Crystal; Symmetry; Case; Method; Remark; Result; measured
Zr3STe5; P3m1; Se dopant on a Te site (site 4 of 5), 1 in 20; DFT (PBE); -; mean density of states in a window of roughly ±0.4 eV centred on E_F 0.300 states/eV per atom; -
GaIn3PSb3; Pmm2; neutral Sb-on-P antisite defect, 32-atom cell; DFT (PBE); -; "mean outward relaxation of the nearest neighbours around the defect 0.203 Å; greatest distance moved by any host atom 0.232 Å"; -
Cd3TeSe2; Cm; -; GLLB-SC; -; theoretical VBM–CBM gap 1.0 eV; -
Al2PSb; P-4m2; Si substituting for Al, 1 in 16; DFT (PBEsol); -; energy of substitution 1.4 eV; -
ReAgO4; I41/a; (001)-oriented surface, 8.5 Å film; HSE06@PBE; -; VBM depth below vacuum 8.5 eV; -
InAl5N6; P31m; (10-10)-oriented surface, 14.4 Å film; DFT (PBE); -; surface energy 2.1 J/m²; -
C54 TiGe2; -; (010)-oriented surface, 10.7 Å film; rSCAN; -; workfunction 4.7 eV; -
Ge2BiSbTe5; Cm; (010)-oriented surface, 9.1 Å film; DFT-LDA; -; VBM depth below vacuum 4.8 eV; -
ordered InAs0.4Sb0.6; Cm; Se dopant on a Sb site (site 3 of 3), 1 in 9; DFT (PBE); -; "a-axis length 7.939 Å; unit cell dimension b 4.571 Å; c lattice constant 18.73 Å; average distance from the impurity site to the 4 nearest atoms 2.805 Å; relative change in mean atomic volume -0.302 %"; -
hexagonal CdS; -; Ag dopant on a Cd site, 1 in 18; DFT (PBE); -; energy of substitution 2.1 eV; -
TiSiO4; Cmmm; (100)-oriented surface, 6.2 Å film; DFT (PBE); -; VBM depth below vacuum 7.8 eV; -
body-centered cubic W; -; (111)-oriented surface, 12.9 Å film; CHGNet 0.3.0 (machine-learned potential); -; surface energy 3.0 J/m²; W (Im-3m): mean surface energy 2.8 J/m² (solid-vapor surface)
tetragonal WBaO4; -; -; PET-OMat-S (machine-learned potential); -; volume 18 Å3/atom; -
Ti3NbSi4; Pmmm; neutral Nb vacancy defect, 32-atom cell; DFT (PBE); -; mean density of states in a window of roughly ±0.4 eV centred on E_F 0.651 states/eV per atom; -
SnTi2Pb3O9; Pm; neutral Pb vacancy defect (site 3 of 3), 30-atom cell; DFT (PBE); -; "mean outward relaxation of the nearest neighbours around the defect 0.218 Å; greatest distance moved by any host atom 0.551 Å"; -
Mn2AlSb; -; (100) film, about 10 Å thick (on the ordered crystal's own axes), with Pb for the outermost Sb; DFT (PBE); -; workfunction 4.1 eV; -
ordered Hf0.5Zr0.5O2; Pmmn; (010)-oriented surface, 5.3 Å film; DFT (PBE); -; theoretical E_g^dir 2.488 eV; -
In2Sb2Se3Te3; Cm; two-dimensional (2D) nanosheet, 2 layers; PBE+D3(BJ); doubtful; mean density of states in a window of roughly ±0.2 eV centred on E_F 0.061 states/eV per atom; -
ordered InSe0.5S0.5; P3m1; -; optB88-vdW; -; volume 29 Å3/atom; -
delta′-Ti2N; I41/amd; (001)-oriented surface, 6.6 Å film; rev-vdW-DF2; -; mean density of states in a window of roughly ±0.2 eV centred on E_F 0.668 states/eV per atom; -
β-AlGaO3; -; (001)-oriented surface, 11.1 Å film; HSE06@PBE; -; theoretical VBM–CBM gap 3.7 eV; AlGaO3 (alloy, R-3c): band gap 6.45 eV (film, XPS energy-loss onset)
La2SbBi; R-3m; (11-20)-oriented surface, 9.2 Å film; DFT (PBE); doubtful; mean density of states in a window of roughly ±0.2 eV centred on E_F 0.261 states/eV per atom; -
AgP2; P21/c; (100)-oriented surface, 11.3 Å film; SevenNet-l3i5 (machine-learned potential); -; surface energy 0.2 J/m²; -
Zn2CdMgO4; P3m1; neutral O vacancy defect (next to 1 Cd and 3 Zn), 32-atom cell, from the pure elements; DFT (PBEsol); -; formation energy 3.4 eV; -